{"compound": "Al2 As3 Ga1 In1 Sb1", "space_group": "P1", "system": "P1 ordered phase, 58% dissimilar pairs", "method": "PET-MAD-S 1.6 (machine-learned potential)", "compression modulus [GPa]": 59}
{"compound": "Al3 As1 N1 P1", "space_group": "P3m1", "method": "DFT-PBE", "compression modulus [GPa]": 89}
{"compound": "6H-ZnS", "system": "P63mc starting geometry (form 1)", "method": "DFT-PBEsol", "compression modulus [GPa]": 79, "lab value": "ZnS (zincblende, F-43m): bulk modulus = 77.6 GPa"}
{"compound": "Be2Zn3Se2Te3", "space_group": "R3m", "method": "DFT-PBE", "compression modulus [GPa]": 52}
{"compound": "Hg2TeS", "space_group": "R-3m", "method": "DFT-PBE", "compression modulus [GPa]": 55}
{"compound": "Co1 Ge2 Pt3 Si2", "space_group": "Pm", "method": "MACE-MPA-0 (machine-learned potential)", "compression modulus [GPa]": 173}
{"compound": "rock-salt ScN", "space_group": "Fm-3m", "method": "revPBE", "compression modulus [GPa]": 191, "lab value": "bulk modulus = 221 GPa (powder, synchrotron XRD in a diamond anvil cell to 53.9 GPa)"}
{"compound": "Hf2Ti2S7Se", "space_group": "Cm", "method": "PET-MAD-S 1.6 (machine-learned potential)", "compression modulus [GPa]": 47}